{"formula": "Nb₂RuTi₃", "sg": "P6₃/mmc", "xc": "GGA-PBEsol", "volume [Å³/atom]": 16.3}
{"formula": "fcc elemental iron", "case": "uniaxial [110] strain of -1%", "xc": "MS-B86bl", "volume [Å³/atom]": 12.1, "experiment": "unstrained Fe (Fm-3m): volume = 11.58 Å³/atom (diffraction)"}
{"formula": "Sn₂NbSe₂Te₄", "sg": "P3m1", "xc": "rev-vdW-DF2", "energy of formation [eV/atom]": -0.25}
{"formula": "In₃Al₄AsBi₆", "sg": "R3m", "case": "uniaxial [0001] strain of +1.6%", "xc": "PET-OMat-S+D3(BJ) (machine-learned potential)", "volume [Å³/atom]": 33.7}
{"formula": "LiTePSe", "sg": "R3m", "xc": "r²SCAN", "density [g/cm³]": 3.816, "mean distance to the nearest neighbour [Å]": 2.498, "lattice constant a [Å]": 4.450, "lattice constant c [Å]": 18.61, "mean distance from the Li site to its 4 nearest neighbours [Å]": 2.652}
{"formula": "MgCo₆GaC₂", "sg": "Fm-3m", "case": "uniaxial [111] strain of -3%", "xc": "GGA-PBEsol", "net moment [μB/atom]": 0.09}
{"formula": "C₈H₁₆N₂O₈S₂", "sg": "P-1", "case": "uniaxial [001] strain of -0.5%", "xc": "HISS", "calculated smallest direct gap [eV]": 5.451}
{"formula": "CsTaN₂O₈", "sg": "C2/m", "xc": "r²SCAN", "energy of formation [eV/atom]": -1.01}
{"formula": "Au₉Li", "sg": "Pmmm", "xc": "r²SCAN", "lowest optical phonon at the zone centre (negative if imaginary) [cm⁻¹]": 21.41}
{"formula": "Hg4S3Te", "sg": "Pm", "xc": "PET-OMat-S (machine-learned potential)", "volume [Å³/atom]": 29.4}
{"formula": "ZrMnRhGe", "sg": "F-43m", "case": "using the TiMnRhGe cell parameters", "xc": "PET-OMat-S+D3(BJ) (machine-learned potential)", "shear modulus (Hill average) [GPa]": 128.9, "Young's modulus (Hill average) [GPa]": 342.4, "elastic constant C11 [GPa]": 518.5, "elastic constant C12 [GPa]": 240.4, "elastic constant C44 [GPa]": 122.5, "Poisson's ratio (Hill average)": 0.329}
{"formula": "B₅AlN₄Sb₂", "sg": "R3", "xc": "SCAN", "density of states within about 0.4 eV of the Fermi level [states/eV per atom]": 0.053}
{"formula": "TlFeCl₆", "sg": "R-3", "xc": "MS0", "volume [Å³/atom]": 24.3}
{"formula": "Rb₂CaSe₂O₈", "sg": "R-3m", "case": "ε_biax = -2.25% in the (0001) plane, all other strains zero", "xc": "PET-OMat-S (machine-learned potential)", "energy relative to the unstrained cell [meV/atom]": 5.001, "mean in-plane stress, positive in tension [GPa]": -2.301}
{"formula": "Mg2VSb3", "sg": "Cmcm", "xc": "GGA-PBEsol", "energy of formation [eV/atom]": 0.06}
{"formula": "Mg2HgZnSeTe3", "sg": "Amm2", "xc": "GGA-PBEsol", "energy of formation [eV/atom]": -0.61}
{"formula": "SrZnGe₂O₆", "sg": "R-3", "xc": "MACE-MPA-0 (machine-learned potential)", "bulk modulus [GPa]": 106}
{"formula": "FePdS2", "sg": "P-6m2", "xc": "HSE", "density of states within about 0.2 eV of the Fermi level [states/eV per atom]": 0.284, "spin polarisation near the Fermi level [%]": 52.37, "largest spin moment on one atom [μB]": 2.748}
{"formula": "Ta2Mo9", "sg": "C2/m", "case": "+1.5% shear strain between [001] and [010]", "xc": "r²SCAN", "mean distance to the nearest neighbour [Å]": 2.714, "shortest distance from Ta to its first shell of neighbours [Å]": 2.760, "longest distance from Ta to its first shell of neighbours [Å]": 2.799}
{"formula": "MnIrO₄", "sg": "Pmc2₁", "xc": "DFT-LDA", "remark": "doubtful: differences from other cells or methods may come from unequal k-meshes, smearings or other settings", "spin polarisation near the Fermi level [%]": 18.05}
{"formula": "infinite-layer CaCuO₂", "case": "strained +1.8% in shear between [001] and [100]", "xc": "PBEsol+DMFT", "largest lasting moment of a d shell in the paramagnet [μB]": 0.218, "largest instantaneous moment of a d shell [μB]": 0.788, "mass enhancement of the quasiparticles": 1.978}
{"formula": "3R-calcium digermanide", "sg": "R-3m", "xc": "GGA-PBEsol", "volume [Å³/atom]": 23.4}
{"formula": "CsAuSe₂", "sg": "P4/mbm", "case": "under an applied pressure of 1 GPa", "xc": "evGW0@r²SCAN", "calculated band gap [eV]": 2.28}
{"formula": "Mn₂Fe₃Ni₂", "sg": "I4mm", "case": "-1% (110) biaxial strain", "xc": "MEAM (force field)", "volume [Å³/atom]": 11.7}
{"formula": "WTeO6", "sg": "P6/mmm", "case": "-1.2% biaxial strain in the (11-20) plane", "xc": "r²SCAN", "volume [Å³/atom]": 14.3}
{"formula": "VPt2S6", "sg": "P-3m1", "xc": "r²SCAN+rVV10", "net moment [μB/atom]": 0.12}
{"formula": "SrAg₄Sn", "sg": "F-43m", "xc": "GGA-PBEsol", "density [g/cm³]": 8.534, "mean distance to the nearest neighbour [Å]": 2.959, "lattice constant a [Å]": 7.918, "mean distance from the Ag site to its 6 nearest neighbours [Å]": 2.799}
{"formula": "MgMoN2", "sg": "P63/mmc", "case": "+3% biaxial strain in the (0001) plane, other dimensions held", "xc": "GGA-PBEsol", "mean distance to the nearest neighbour [Å]": 2.155, "shortest distance from Mo to its first shell of neighbours [Å]": 2.143, "longest distance from Mo to its first shell of neighbours [Å]": 2.143}
{"formula": "Li2UO4", "sg": "Cmmm", "xc": "GAM", "lowest optical phonon at the zone centre (negative if imaginary) [cm⁻¹]": -130.4, "mean electronic relative permittivity": 3.889, "long-wavelength refractive index (mean over directions)": 1.972}
{"formula": "scheelite LuLF", "case": "starting from the C2/c structure", "xc": "GGA-PBEsol", "energy of formation [eV/atom]": -3.72}
{"formula": "PtAu₈", "sg": "I4/mmm", "xc": "r²SCAN+SOC", "volume [Å³/atom]": 17.1}
{"formula": "Fe₂Rh₅Pt", "sg": "I4/mmm", "xc": "GGA-PBEsol", "volume [Å³/atom]": 13.3}